Measurements on unstrained SnO2 (P42/mnm) find a highest zone-centre phonon of 781 cm⁻¹ (Raman).
Q: What does GGA-PBEsol give for SnO<sub>2</sub> (space group Pbca, orthorhombic) (+1.5% biaxial strain in (001), no Poisson relaxation) (remark: without LO-TO splitting)?
A: The ω<sub>max</sub>(Γ) is 673 cm⁻¹.

Task: estimate the PET-OMat-S (machine-learned potential) result for CrCoGe (space group P6<sub>3</sub>/mmc, hexagonal) (remark: without LO-TO splitting).
Answer: ω<sub>max</sub>(Γ) 289 cm⁻¹

Q: What does GGA-PBEsol give for Cu4S3O (space group I-42m) (at 2.5 GPa) (remark: without LO-TO splitting)?
A: The ω<sub>max</sub>(Γ) is 416 cm⁻¹.

Q: What does HSE give for LaAu<sub>2</sub>Ga<sub>2</sub> (space group I4/mmm, tetragonal) (remark: without LO-TO splitting)?
A: The ω<sub>max</sub>(Γ) is 218 cm⁻¹.

Task: estimate the GGA-PBEsol result for Zn<sub>3</sub>Se<sub>2</sub>Te (space group Imm2, orthorhombic) (remark: without LO-TO splitting).
Answer: ω<sub>max</sub>(Γ) 219 cm⁻¹

Task: estimate the GGA-PBEsol result for BaSrSn<sub>2</sub>N<sub>4</sub> (space group I-4, tetragonal) (remark: without LO-TO splitting).
Answer: ω<sub>max</sub>(Γ) 654 cm⁻¹

Task: estimate the GFN1-xTB (tight binding) result for In<sub>4</sub>AlP<sub>4</sub>Sb (space group R3m, rhombohedral) (remark: without LO-TO splitting).
Answer: ω<sub>max</sub>(Γ) 372 cm⁻¹

As measured, C (diamond, Fd-3m) has a highest zone-centre phonon of 1331 cm⁻¹ (Raman).
Q: What does GFN1-xTB (tight binding) give for rhombohedral graphite (C) (space group R-3m) (remark: doubtful: the k-mesh, or the interpolation on it, may be too coarse; without LO-TO splitting)?
A: The ω<sub>max</sub>(Γ) is 1503 cm⁻¹.